[SevenNet-0 (machine-learned potential)] SmS₂ (P2₁/c, monoclinic): atomic volume = 21.4 Å³ per atom
[PET-OMAD-S (machine-learned potential)] Pt₂Ga₂Al (P-3m1, trigonal): atomic volume = 16.1 Å³ per atom
[PET-OMat-S (machine-learned potential)] FePt₅ (P4/mmm, tetragonal): atomic volume = 15.1 Å³ per atom
[PET-OMat-S (machine-learned potential)] In₃Te₂SeS (P-1, triclinic): atomic volume = 28.5 Å³ per atom
[rVV10] SnPbSi₄Ge₆ (C2, monoclinic): atomic volume = 25.5 Å³ per atom
[DFT-PBEsol] Mg4Au2In (R-3m): atomic volume = 20.0 Å³ per atom
[PET-MAD-S 1.6 (machine-learned potential)] Hf3ZrPt4Al2Bi2 (C2): atomic volume = 21.2 Å³ per atom
[PET-OMat-S (machine-learned potential)] GdIn (R-3m): atomic volume = 27.5 Å³ per atom; vs expt.: GdIn (P4/mmm): volume 26.70 Å³/atom (diffraction)
[DFT-PBEsol] GeO₂ (Pna2₁, orthorhombic): atomic volume = 15.6 Å³ per atom; vs expt.: GeO2 (P42/mnm): volume 9.21 Å³/atom (diffraction)
[DFT-r2SCAN] Sc₂PtPdGa₄ (Amm2, orthorhombic): atomic volume = 16.8 Å³ per atom
[DFT-HSE06] Ti₄SnN₂O (Amm2, orthorhombic): atomic volume = 11.8 Å³ per atom
[DFT-PBEsol] Rh₃NiAl₄ (P4/mmm, tetragonal): atomic volume = 12.8 Å³ per atom
[DFT-PBEsol] Sn₃Sb₂As (I4/mmm, tetragonal): atomic volume = 26.6 Å³ per atom
[DFT-PBEsol] CrB-type TiB (remark: doubtful: it relaxed to a cell whose proportions differ from the given one's by over 8%): atomic volume = 10.4 Å³ per atom; vs expt.: TiB (Pnma): volume 10.67 Å³/atom (diffraction)
[DFT-r2SCAN] Zn₄SSePo₂ (I-42m, tetragonal): atomic volume = 26.0 Å³ per atom
[r²SCAN+rVV10] TaNi (P4/nmm): atomic volume = 14.1 Å³ per atom
[MACE-MPA-0 (machine-learned potential)] Pd₅Ni₇ (C2/m, monoclinic): atomic volume = 13.0 Å³ per atom
[DFT-r2SCAN] Co₅Pd₂ (C2/m, monoclinic): atomic volume = 12.1 Å³ per atom
[DFT-r2SCAN] Hf₃Co₂CuAu₂ (Ama2, orthorhombic): atomic volume = 16.3 Å³ per atom
[DFT-r2SCAN] Mg2PtPd3 (Cmmm): atomic volume = 15.4 Å³ per atom
[PET-OMat-S (machine-learned potential)] La₂Cu₃Ga₆ (P-62m, hexagonal): atomic volume = 19.3 Å³ per atom
[DFT-r2SCAN] Hg4Zn4SeSTe6 (P1): atomic volume = 30.0 Å³ per atom
[DFT-r2SCAN] Y3TaO7 (C2221): atomic volume = 13.3 Å³ per atom; vs expt.: volume 13.17 Å³/atom (diffraction)
[DFT-r2SCAN] Rb₂TlBr₃ (Immm, orthorhombic): atomic volume = 40.0 Å³ per atom
[DFT-PBEsol] SnLa₂PbO₆ (R3, rhombohedral): atomic volume = 16.3 Å³ per atom
[MACE-MPA-0 (machine-learned potential)] LaBiO4 (C2/c): atomic volume = 15.3 Å³ per atom
[MACE-MPA-0 (machine-learned potential)] CoPtNi₃ (I4mm, tetragonal): atomic volume = 12.1 Å³ per atom
[DFT-PBEsol] PbCdSn₂S₄ (Imma, orthorhombic): atomic volume = 23.2 Å³ per atom
[DFT-r2SCAN] Pb₃STeSe (C2/m, monoclinic): atomic volume = 30.2 Å³ per atom
[EAM (force field)] Fe₃PtNi₂ (Cmmm, orthorhombic): atomic volume = 11.5 Å³ per atom
[DFT-PBEsol] Pd₂P (Fm-3m, cubic): atomic volume = 15.0 Å³ per atom
[DFT-PBEsol] D0a NbPt₃: atomic volume = 15.4 Å³ per atom; vs expt.: NbPt3 (P21/m): volume 15.35 Å³/atom (diffraction)